{"compound": "YPt2Ge", "space_group": "Pnma", "system": "(110) surface, 7.6 Å film", "method": "HSE06", "remark": "doubtful: it includes the strain energy of another functional's geometry", "surface energy [J/m2]": 1.33}
{"compound": "YScNb2O8", "space_group": "I-4", "method": "HLE16", "onset of strong absorption (10 per μm) [eV]": 3.785, "reflectance at 589 nm [%]": 17.07, "refractive index at 589 nm": 2.408, "extinction coefficient at 589 nm": 0.000, "refractive index at 193 nm": 2.332, "extinction coefficient at 193 nm": 1.230}
{"compound": "Hf3Zr3C4N2", "space_group": "P-3m1", "method": "r²SCAN", "density of states within about 0.4 eV of the Fermi level [states/eV per atom]": 0.178}
{"compound": "Sc5Co2In4", "space_group": "Pbam", "method": "r²SCAN", "lattice constant a [Å]": 7.571, "lattice constant b [Å]": 17.29, "lattice constant c [Å]": 3.287, "density [g/cm³]": 6.188, "mean distance to the nearest neighbour [Å]": 2.708, "shortest distance between two atoms [Å]": 2.530, "measured": "a = 17.34, b = 7.594, c = 3.313 Å (single crystal, 296 K, single-crystal XRD, on the paper's own axes)"}
{"compound": "CsLi3Ta2Nb2S12", "space_group": "C2/m", "method": "HSE06", "calculated band gap [eV]": 0.44}
{"compound": "Mg2Cd4SSe5", "space_group": "Pm", "system": "Te_Se defect (site 1 of 5), 1 out of 10", "method": "HSE06", "remark": "doubtful: it includes the strain energy of another functional's geometry", "substitution energy [eV]": 0.63}
{"compound": "Cd4SnS5", "space_group": "I4/mmm", "system": "V_Cd× defect (site 1 of 2), 50-atom cell, chemical potentials of the pure elements", "method": "BEEF-vdW", "remark": "doubtful: it includes the strain energy of another functional's geometry", "defect formation energy [eV]": 0.56}
{"compound": "WCo3", "space_group": "Pmmn", "system": "(100) slab, 4.0 Å slab", "method": "PBEsol", "surface energy [J/m2]": 2.99}
{"compound": "TaMoN", "space_group": "Cm", "method": "PBEsol", "remark": "doubtful: it relaxed to a cell whose proportions differ from the given one's by over 8%", "energy of formation [eV/atom]": -0.60}
{"compound": "Sr8SiGe3O16", "space_group": "P1", "method": "PBEsol", "volume [Å³/atom]": 14.4}
{"compound": "RuNiGaAl", "space_group": "Pmmm", "method": "HSE06", "density of states within about 0.4 eV of the Fermi level [states/eV per atom]": 0.180, "shear modulus (Hill average) [GPa]": 118.1, "Young's modulus (Hill average) [GPa]": 297.2, "Poisson's ratio (Hill average)": 0.259}
{"compound": "AgZnGa", "space_group": "I4mm", "system": "(100) slab, 12.1 Å slab", "method": "HISS", "remark": "doubtful", "density of states within about 0.2 eV of the Fermi level [states/eV per atom]": 0.200}
{"compound": "BaPd2Ag4", "space_group": "I4/mmm", "system": "(100) slab, 3.5 Å slab", "method": "r²SCAN", "surface energy [J/m2]": 1.08}
{"compound": "CaLaIrCu", "space_group": "Amm2", "method": "PBEsol", "lowest optical phonon at the zone centre (negative if imaginary) [cm⁻¹]": 88.15}
{"compound": "Sc2NiIn", "space_group": "P4/mmm", "system": "(110) slab, 4.5 Å slab", "method": "PBEsol+DMFT", "largest lasting moment of a d shell in the paramagnet [μB]": 0.015, "largest instantaneous moment of a d shell [μB]": 1.021, "mass enhancement of the quasiparticles": 1.029}
{"compound": "CdZn3Te4", "space_group": "Cm", "system": "(010) slab, 8.7 Å slab", "method": "r²SCAN", "ionization energy [eV]": 5.49}
{"compound": "Ti7NbMo2Ni2", "space_group": "I4mm", "method": "PBEsol", "energy of formation [eV/atom]": -0.14}
{"compound": "Pd4Pt5", "space_group": "I4/mmm", "method": "r²SCAN", "elastic constant C33 [GPa]": 288.5, "elastic constant C44 [GPa]": 72.96, "Poisson's ratio (Hill average)": 0.388, "longitudinal speed of sound in a polycrystal [km/s]": 4.251, "transverse speed of sound in a polycrystal [km/s]": 1.821, "elastic Debye temperature [K]": 247.9}
{"compound": "V4GaGe", "space_group": "P4/mmm", "method": "r²SCAN", "volume [Å³/atom]": 13.6}
{"compound": "AgIn3P2Te2", "space_group": "P-4m2", "system": "Si substituting for P, 1 in 8", "method": "HSE06", "calculated widest gap near the Fermi level [eV]": 0.699, "calculated gap between filled and empty levels [eV]": 0.000}
{"compound": "MgLaRhSi2", "space_group": "I-4m2", "method": "PET-OMat-S (machine-learned potential)", "remark": "without LO-TO splitting", "top optical phonon [cm-1]": 362}
{"compound": "MgCd3Zn2Te2S4", "space_group": "Cm", "method": "PET-OMat-S (machine-learned potential)", "transverse speed of sound in a polycrystal [km/s]": 2.029, "elastic Debye temperature [K]": 226.8}
{"compound": "BaCa", "space_group": "P4/nmm", "system": "(001) slab, 9.0 Å slab", "method": "PBEsol", "calculated band gap [eV]": 0.00}
{"compound": "LaGaAl", "space_group": "P6_3/mmc", "system": "Pb_Ga defect, 1 out of 8", "method": "PBEsol", "substitution energy [eV]": 0.41}